{"formula": "B1 lithium chloride", "case": "(110) slab, 3.6 Å thick film", "xc": "PBE", "calculated energy band gap [eV]": 5.29, "experimental value": "bulk LiCl (rock salt, Fm-3m): band gap = 9.4 eV (mostly low-temperature values)"}
{"formula": "HfZrS4", "sg": "C2/m", "case": "two-dimensional structure, 2L", "xc": "PBE0@PBE", "calculated energy band gap [eV]": 2.63}
{"formula": "InAl2N3", "sg": "P3m1", "case": "(11-20) slab, 9.8 Å thick film", "xc": "HSE06@PBE", "calculated energy band gap [eV]": 2.16}
{"formula": "MoSTe", "sg": "Cm", "xc": "PBE0@PBE", "calculated energy band gap [eV]": 1.73}
{"formula": "BaMgC2O6", "sg": "R-3m", "case": "(11-20) surface, 7.5 Å film", "xc": "HSE06@PBE", "calculated energy band gap [eV]": 5.73}
{"formula": "GaTe", "sg": "R3m", "case": "sheet, 4 layers", "xc": "LDA", "calculated energy band gap [eV]": 0.33, "experimental value": "GaTe (C2/m): band gap = 1.67 eV (nanostructure, 4 layers, room-temperature photoluminescence peak)"}
{"formula": "zinc-blende indium phosphide", "sg": "F-43m", "case": "(110) slab, 12.6 Å thick film", "xc": "HSE06@PBE", "calculated energy band gap [eV]": 1.57, "experimental value": "bulk InP (F-43m): band gap = 1.42 eV (Varshni fit to 0 K)"}
{"formula": "MgZnTe2", "sg": "R3m", "case": "(11-20) slab, 4.4 Å thick film", "xc": "PBEsol", "calculated energy band gap [eV]": 2.62}
{"formula": "BaSrBiSb5", "sg": "P4/mmm", "xc": "PBEsol", "calculated energy band gap [eV]": 0.00}
{"formula": "Cd3SSeTe", "sg": "P3m1", "case": "(11-20) slab, 8.8 Å thick film", "xc": "PBEsol+D3(BJ)", "calculated energy band gap [eV]": 1.29}
{"formula": "InGaSSe", "sg": "P3m1", "case": "two-dimensional structure, layer number N = 1", "xc": "HSE06@PBE", "calculated energy band gap [eV]": 2.19}
{"formula": "Fe2AsCl", "sg": "P4mm", "xc": "PBEsol", "calculated energy band gap [eV]": 0.00}